According to HSE06+D3, a sheet of Hf2S3Te [Pm] (1 layer) has a theoretical band-gap energy of 0.53 eV.
At the r2SCAN0 level, copper(II) metasilicate [Pmma, #51] (remark: not the ground state; doubtful) shows a theoretical max. energy gap near EF of 5.402 eV. As measured, CuSiO3 (dehydrated dioptase, R-3) has a band gap of 3.52 eV (powder, 300 K, UV-VIS reflectance).
According to vdW-DF-C09, BaRuPF [P4/nmm] (remark: doubtful) has a D(E) averaged from about 0.4 eV below to about 0.4 eV above EF of 0.304 states/eV per atom.
At the HSE06 level, the (110) surface of In2AlP3 [Cmc21] (11.9 Å film) shows a conduction band minimum below the vacuum level of 3.49 eV.